Crystal; Space group; Case; Theory; Remark; Result; experiment
TiCu3; Pmmn; -1% uniaxial strain along [010]; OFR2; -; density of states within about 0.2 eV of the Fermi energy 0.646 states/eV per atom; -
Ca1 I1 N1 Sr1; P63mc, #186; -; r2SCAN meta-GGA; -; "lowest zone-center optical phonon frequency (negative if imaginary) 48.92 1/cm; mean electronic dielectric constant ε∞ 5.105; direction-averaged n(0) 2.259; optical birefringence (extraordinary minus ordinary) 0.005"; -
Cl2 Pb3 S2; C2/m, #12; -; DFT (PBEsol); -; "transverse sound velocity vt of the polycrystalline aggregate 1.192 km s⁻¹; Debye temperature from elastic wave velocities 126.7 K"; -
Mg6 S1 Se5; C2/m, #12; -; PET-OMAD-S (machine-learned potential); -; mean atomic volume 19.7 Å3/atom; -
Pt1 Ru2 Sc3; P4/mmm, #123; -; DFT-LDA; -; density of states within about 0.2 eV of the Fermi energy 0.379 states/eV per atom; -
NbNiCo4; F-43m; -; DFT (PBEsol); -; mean atomic volume 11.5 Å3/atom; -
ordered Sn0.1Ge0.3Si0.6; R3m, #160; -; DFT (PBEsol); -; heat of formation 0.06 eV per atom; -
Cs1 F6 Li1 Sn1; P312, #149; -; DFT (PBEsol); -; "elastic stiffness constant C33 39.20 GPa; elastic stiffness constant C44 11.21 GPa; ν (Hill average) 0.309; longitudinal sound velocity vl (polycrystalline) 3.186 km s⁻¹; transverse sound velocity vt of the polycrystalline aggregate 1.675 km s⁻¹; Debye temperature from elastic wave velocities 211.6 K"; -
Mo5 Ti3; Fmmm, #69; -; DFT (PBEsol); -; computed energy band gap 0.00 eV; -
Ag1 In2 P1 Se2; I-4m2, #119; +0.5% (001) biaxial strain; r2SCAN meta-GGA; -; lowest zone-center optical phonon frequency (negative if imaginary) 30.30 1/cm; -
Co3 Mo1; Pmmn, #59; -; r2SCAN meta-GGA; doubtful; heat of formation 0.11 eV per atom; Co3 Mo1 (P63/mmc): formation enthalpy = -0.05493 eV/atom (298 K, solid-electrolyte emf data)
B3PAsSb; P3m1; -; r2SCAN meta-GGA; without LO-TO splitting; highest Γ-point phonon frequency 780 1/cm; -